According to MS2, SnTeSe4 (C2/m) has an orientationally averaged effective hole mass (harmonic average) of 0.432 m_0.
According to HSE06, Cu2HgPbSeTe3 (Cm) has an electronic density of states near the Fermi level (within about 0.2 eV) of 0.090 states/eV per atom.
According to DD-PBE0, C18H10Cl2O2S2 (P-1) (-0.75% uniaxial strain along [100]) has a computed minimum vertical band gap of 2.922 eV. As measured, unstrained C18H10Cl2O2S2 (P-1) has an optical gap of 2.08 eV (295 K, optical spectroscopy).
According to rVV10, C8H18N2Se4 (C2/m) has a ΔE_f of -0.07 eV atom⁻¹.
At the PBEsol+DMFT level, Co5Al3 (P3m1) shows a maximum PM-phase persistent d-shell moment of 0.917 μ_B, a max. instantaneous d moment of 1.668 μ_B and a quasiparticle mass enhancement of 2.124.
At the r2SCAN+D3(BJ) level, C4H8N2O2Se (P-1) shows a computed E_g of 2.59 eV.
According to PBEsol+DMFT, MnTiF6 (manganese titanium fluoride) (Fm-3m) has a maximum PM-phase persistent d-shell moment of 4.893 μ_B and a max. instantaneous d moment of 4.904 μ_B.
At the CHGNet 0.3.0+D3(BJ) (machine-learned potential) level, GeF4 (I-43m) (at 1 GPa) shows a volume per atom of 14.8 Å³/atom. When GeF4 (I-43m) at ambient pressure is measured, the volume is 16.50 Å³/atom (diffraction).
According to PBEsol, TaNb2WC4 (R3m) (on the lattice of ZrNb2WC4) has an electronic density of states near the Fermi level (within about 0.2 eV) of 0.361 states/eV per atom, a G_Hill of 198.1 GPa, a modulus of elasticity (Hill average) of 486.1 GPa, a c11 of 548.1 GPa, a c12 of 155.0 GPa and a c13 of 186.8 GPa.
According to LDA, intermetallic BaPt3Cu2 (P6/mmm) has a B_0 of 161 GPa.
According to r2SCAN, Ti2CdI4 (C2/m) (-0.8% biaxial strain in the (001) plane) has a lattice parameter a of 19.81 angstrom, a b-axis length of 3.705 angstrom, a lattice parameter c of 6.694 angstrom, a density of 4.841 g/cm^3, an average nearest-neighbor distance of 2.925 angstrom and a min. Cd–1NN distance of 3.705 angstrom.
According to PBEsol, Mg2Y2O5 (P63/mmc) has a c33 of 198.2 GPa, a c44 of 49.11 GPa, a polycrystalline Poisson's ratio ν (Hill average) of 0.324, an isotropic aggregate V_P of 6.907 km/s, a v_t (polycrystal) of 3.524 km/s and a Debye temperature derived from elastic moduli of 487.3 K.